Computed values

Calculations on tetragonal SrEuRh$_{4}$As$_{4}$ (space group P4/mmm) with DFT (r2SCAN) yield a V/N of 19 Å³ per atom. With DFT (r2SCAN), we obtain for LaPdZn4Ge2 (space group P4/mmm) a total magnetic moment per atom of 0.0 μ_B/atom. With r2SCAN+D4, we obtain for triclinic (C$_{2}$H$_{2}$N$_{4}$)(Cl$_{2}$) (space group P$\bar{1}$) a formation enthalpy of 0.3 eV atom⁻¹. Calculations on orthorhombic AgPS (space group Pnma) with r2SCANh yield a total magnetic moment per atom of 0.0 μ_B/atom. Calculations on monoclinic KBiSCl$_{2}$ (space group P2$_{1}$/m) with DFT (r2SCAN) yield a calculated minimum direct band gap of 2.04 eV. Calculations on triclinic KBiZrS$_{4}$ (space group P$\bar{1}$) with r2SCAN+rVV10 yield a V/N of 28 Å³ per atom. Calculations on orthorhombic Ca$_{2}$VO$_{4}$ (space group Cmce) with r2SCAN+U yield a volumetric mass density of 3.83 g/cc. Calculations on triclinic Hg$_{5}$Ga$_{2}$Br$_{8}$ (space group P$\bar{1}$) with r2SCAN+rVV10 yield a V/N of 30 Å³ per atom. With DFT (r2SCAN), we obtain for tetragonal Na$_{2}$SnP$_{4}$O$_{12}$ (space group P4/n) a volumetric mass density of 3.30 g/cc, an energy above the lowest-energy combination of other phases of 21 meV atom⁻¹ and a cohesive energy per atom of 5.05 eV atom⁻¹. Calculations on hexagonal La$_{3}$ZrSb$_{5}$ (space group P6$_{3}$/mcm) with DFT (LDA) yield a volumetric mass density of 7.69 g/cc and a DOS(E$_{F}$) of 0.36 per eV per atom. Calculations on rhombohedral AgNiBr$_{3}$ (space group R$\bar{3}$) with r2SCAN+rVV10 yield a calculated bandgap energy of 1.6 eV. Calculations on NaBeAs (space group P63/mmc) with DD-RSH-CAM with spin-orbit coupling yield a calculated bandgap energy of 2.2 eV. Calculations on tetragonal TiMoSn$_{4}$ (space group I4/mcm) with DFT (r2SCAN) yield a total magnetic moment per atom of 0.0 μ_B/atom. Calculations on RbAg3S2 (space group C2/m) with r2SCAN+rVV10 yield a total magnetic moment per atom of 0.0 μ_B/atom. With DFT (r2SCAN), we obtain for tetragonal Rb$_{2}$Y$_{2}$NF$_{5}$ (space group P4/mmm) a calculated bandgap energy of 2.8 eV. Calculations on triclinic MoRe$_{3}$O$_{8}$ (space group P1) with DFT (r2SCAN) yield a formation enthalpy of -1.7 eV atom⁻¹. Calculations on triclinic SrMn$_{4}$O$_{5}$ (space group P$\bar{1}$) with r2SCAN+U yield a V/N of 12 Å³ per atom. Calculations on trigonal BiAlTeO$_{6}$ (space group P312) with DD-r2SCANH with spin-orbit coupling yield an E$_{g}$^dir − E$_{g}$ (DD-r2SCANH) of 0.04 eV. Calculations on tetragonal Tl$_{3}$PbCl$_{5}$ (space group P4$_{1}$) with r2SCAN+rVV10 yield a V/N of 29 Å³ per atom. Experimentally, it has a volume of 29.56 Å³/atom (diffraction). Calculations on rhombohedral Ba$_{2}$LaI$_{7}$ (space group R$\bar{3}$m) with DFT (r2SCAN) yield a total magnetic moment per atom of 0.0 μ_B/atom. With r2SCAN+rVV10, we obtain for rhombohedral RbLaHf$_{2}$O$_{6}$ (space group R3) (spin-restricted) a volumetric mass density of 8.10 g/cc and a cohesive energy per atom of 7.10 eV atom⁻¹. With r2SCAN+rVV10, we obtain for rhombohedral PdReCl$_{6}$ (space group R$\bar{3}$) a calculated bandgap energy of 0.7 eV. With DFT-PBEsol, we obtain for P2 Pd2 Sm1 (space group I4/mmm) a Hubbard-I f-to-conduction-band excitation energy of 6.0 eV. With DFT (r2SCAN), we obtain for cubic Os$_{2}$TiAl (space group Fm$\bar{3}$m) a G of 122 GPa and an elastic modulus of 317 GPa. Calculations on orthorhombic Sr$_{3}$TeO$_{4}$I$_{2}$ (space group Amm2) with r2SCANh yield a calculated minimum direct band gap of 4.63 eV, a volumetric mass density of 5.08 g/cc and an energy above the lowest-energy combination of other phases of -37 meV atom⁻¹. With r2SCANh, we obtain for orthorhombic RbLuW$_{2}$O$_{8}$ (space group Pccm) a calculated minimum direct band gap of 5.51 eV, a calculated E$_{g}$ (with SOC) of 5.48 eV, a volumetric mass density of 6.97 g/cc and an energy above the lowest-energy combination of other phases of 26 meV atom⁻¹. Calculations on Cs2WI6 (space group I4/mmm) with r2SCAN+rVV10 yield a V/N of 41 Å³ per atom. Calculations on NiFe3MoO8 (space group Cm) with r2SCAN+U yield a volumetric mass density of 4.94 g/cc and an energy above the lowest-energy combination of other phases of 307 meV atom⁻¹. With r2SCAN, an upper bound, we obtain for BaNiF4 (space group Cmc21) a potential well depth ΔE of the polar state of 7.1 meV atom⁻¹ and a ferroelectric switching barrier of 7.1 meV atom⁻¹. With r2SCAN+U, we obtain for orthorhombic CsVTeO$_{6}$ (space group Ima2) a volumetric mass density of 5.27 g/cc and an energy above the lowest-energy combination of other phases of -27 meV atom⁻¹. Calculations on Cr2SiO4 (space group Fddd) with r2SCAN+U+rVV10 yield a formation enthalpy of -2.4 eV atom⁻¹. Calculations on monoclinic Hf$_{2}$N$_{2}$Te (space group C2/c) with DFT (r2SCAN) yield a formation enthalpy of -1.7 eV atom⁻¹.